crystal; symmetry; system; theory; remark; result; experimental value
AuPd2Ba; No. 166; -; hybrid DFT (HSE06); doubtful: it includes the strain energy of another functional's geometry; formation energy per atom -0.63 eV per atom; -
Zn4Mg4S5Se3; No. 160; -; PET-OMAD-S (machine-learned potential); -; "lowest zone-centre optic mode frequency (negative when imaginary) 24.75 cm-1; average lattice thermal conductivity at 300 K 8.271 W/m·K; phonon thermal conductivity perpendicular to the c-axis at 300 K 9.878 W/m·K; c-axis κ_lat at 300 K 5.057 W/m·K; mean phonon thermal conductivity κph at 300 K, excluding phonon-isotope scattering 8.624 W/m·K"; -
BaSrSn2S6; Amm2; -; DFT (r2SCAN); -; effective mass of electrons 0.18 m0; -
Sc2Y2Se3S; No. 6; -; hybrid DFT (HSE06); -; average volume per atom 21.3 Å^3/atom; -
Sb3Ga2N4As; No. 160; -; DFT (r2SCAN); -; average volume per atom 19.2 Å^3/atom; -
InLa2Te; No. 123; -; DFT (PBEsol); -; ρ0λ along c 18.38 10⁻¹⁶ Ω m²; -
Cd2MgS3; No. 164; +1.5% (0001) biaxial strain; DFT (PBEsol); -; computed minimum vertical band gap 1.427 eV; -
CuW; No. 123; in the WIr lattice; hybrid DFT (HSE06); -; computed band gap 0.00 eV; -
PtZnCa2N; No. 123; -; PET-OMat-S (machine-learned potential); -; average volume per atom 18.6 Å^3/atom; -
BeCsAs; No. 12; -; TASK; -; effective mass of electrons 0.72 m0; -
In2Au2MgNa; No. 164; -; hybrid DFT (HSE06); -; formation energy per atom -0.35 eV per atom; -
SnZn4SiO8; No. 216; -; PET-OMAD-S (machine-learned potential); without LO-TO splitting; ω_max(Γ) 744 cm-1; -
HgMg3S2Te2; No. 156; -; DFT (PBEsol); -; lowest zone-centre optic mode frequency (negative when imaginary) 22.08 cm-1; -
Nb4CN; No. 119; -; AM05; -; near-Fermi-level density of states (DOS, window half-width ≈ 0.2 eV) 0.764 states/eV per atom; -
VS; Pnma; -; DFT (PBEsol); -; "unit-cell parameter a 5.770 angstrom; b lattice parameter 3.150 angstrom; lattice constant c 5.716 angstrom; theoretical density 5.306 g/cm³; average nearest-neighbor distance 2.304 angstrom; shortest S–neighbor distance in the first coordination shell 2.304 angstrom"; "a = 5.854, b = 3.31, c = 5.825 Å (diffraction, on the paper's own axes); VS (phase not stated): density = 4.89 g/cm³ (specific gravity)"
AlKO2; No. 33; -; DFT (r2SCAN); -; lowest zone-centre optic mode frequency (negative when imaginary) 65.18 cm-1; -
CaPd2Ga3; P6/mmm; -; PET-MAD-S 1.6 (machine-learned potential); -; "elastic stiffness c44 46.33 GPa; νH 0.286; isotropic aggregate VP 4.546 km s⁻¹; vt (polycrystal) 2.489 km s⁻¹; θD from elastic constants 316.4 K"; -
V2PdGa; P4/mmm; -; DFT (PBEsol); -; average volume per atom 13.5 Å^3/atom; -
zinc-blende InSb; F-43m; +2.4% uniaxial strain along [001]; DFT (PBEsol); -; "E_strain 2.285 meV atom⁻¹; uniaxial tensile stress (negative in compression) 0.932 GPa"; -
Al3In3PAs5; No. 156; -; DFT-LDA; -; average volume per atom 24.3 Å^3/atom; -
AlB2N3; No. 115; +1% (001) biaxial strain; DFT (r2SCAN); -; "E_strain 2.648 meV atom⁻¹; mean biaxial stress (tension positive) 6.284 GPa"; -
BeO; No. 136; +4.5% (110) biaxial strain; r²SCAN0; -; computed band gap 9.49 eV; unstrained BeO (wurtzite, P63mc): band gap = 10.6 eV
ZrCu2RbKTe4; No. 3; -; SG4; -; hole effective mass (harmonic mean over directions) 0.590 m0; -
CoZrAs; No. 216; -1.2% (001) biaxial strain; DFT (PBEsol); -; "lowest zone-centre optic mode frequency (negative when imaginary) 217.8 cm-1; average lattice thermal conductivity at 300 K 23.32 W/m·K; phonon thermal conductivity perpendicular to the c-axis at 300 K 23.55 W/m·K; c-axis κ_lat at 300 K 22.88 W/m·K; mean phonon thermal conductivity κph at 300 K, excluding phonon-isotope scattering 24.04 W/m·K"; -